Simulation summary

We ran PBEsol on the (10-10) NiAs-type magnesium telluride surface (P63/mmc) (thickness t = 18.1 Å) and found that its surface energy is 0.51 J/m2.
We ran PBEsol on the point defect As_{Sb} in zinc-blende indium(III) antimonide (F-43m) (1 out of 16) (remark: doubtful) and found that its substitution energy is -0.14 eV.
Measurements on LiCoO2 (R-3m) find a work function of 4.36 eV (p-type). We ran PBE on the (11-20) O2-lithium cobaltate surface (thickness t = 7.0 Å) and found that its work function is 4.35 eV.
Experimentally, Ni (Fm-3m) has an ordered moment of 0.6 μB (for Ni, reduced to saturation at 0 K). When fcc nickel is calculated with RPBE, the density of states within about 0.4 eV of the Fermi level is 1.558 states/eV per atom, the spin polarisation near the Fermi level is -69.48 % and the largest spin moment on one atom is 0.695 μB.